Calculated properties

formula; space group; method; V/N [A^3/atom]; experimental value
O3-NaScO2; R-3m; PW91; 11.9; volume 11.77 Å³/atom (diffraction)